* AgAlSnS4 (I-4): DFT-LDA Debye temperature from elastic constants 262.3 K
* BeCd2ZnSe4 (R3m): GGA-PBEsol Debye temperature from elastic constants 228.8 K
* Na2LaO6I (R-3): GGA-PBEsol Debye temperature from elastic constants 437.9 K
* Ni2AuSi (P4/mmm): HSE06 hybrid DFT Debye temperature from elastic constants 313.7 K
* TiPd5 (Cmmm): GGA-PBEsol Debye temperature from elastic constants 364.2 K
* Cd2BiSbO6 (R-3): GGA-PBEsol Debye temperature from elastic constants 361.5 K
* InGa5ScN7 (R3m): GGA-PBEsol Debye temperature from elastic constants 497.9 K
* Na3HF2 (Immm): GGA-PBEsol Debye temperature from elastic constants 477.6 K
* TiTa2C2 (Immm): HSE06 hybrid DFT Debye temperature from elastic constants 483.0 K
* delta′-NbN (P63/mmc), at 10 GPa: r2SCAN meta-GGA Debye temperature from elastic constants 786.3 K; vs observed: NbN (hexagonal epsilon-NbN, P63/mmc) at ambient pressure: Debye temperature = 738 K (ceramic, 300 K, from elastic constants, ultrasonic interferometry)
* TaNbC (Fmmm): HSE06 hybrid DFT Debye temperature from elastic constants 478.9 K
* CsLuTe2 (R-3m): GGA-PBEsol Debye temperature from elastic constants 168.6 K
* Lu2Ga (I4/mmm): HSE06 hybrid DFT Debye temperature from elastic constants 241.1 K
* Sn2Ge3C (P3m1): GGA-PBEsol Debye temperature from elastic constants 298.4 K
* potassium azide (R-3m): WC Debye temperature from elastic constants 203.8 K
* Hf2WAu (P4/mmm): DFT-LDA Debye temperature from elastic constants 240.2 K
* Pb2SnF8 (C2/m): GGA-PBEsol Debye temperature from elastic constants 204.7 K
* CdZn5S4Se2 (P3m1): GGA-PBEsol Debye temperature from elastic constants 294.3 K
* MgSbS2Cl (C2/m): PET-OMAD-S (machine-learned potential) Debye temperature from elastic constants 296.8 K
* Tl2LiIrCl6 (I4/m): GGA-PBEsol Debye temperature from elastic constants 135.4 K
* Cs2PbH4 (I4/mmm): vdW-DF2 Debye temperature from elastic constants 166.2 K
* GaAl4P2As3 (Imm2): PET-MAD-S 1.6 (machine-learned potential) Debye temperature from elastic constants 412.1 K
* Rb2Sb2STeSe2 (P1): GGA-PBEsol Debye temperature from elastic constants 116.7 K
* Y4AsP2Se (P2/m): HSE06 hybrid DFT Debye temperature from elastic constants 399.6 K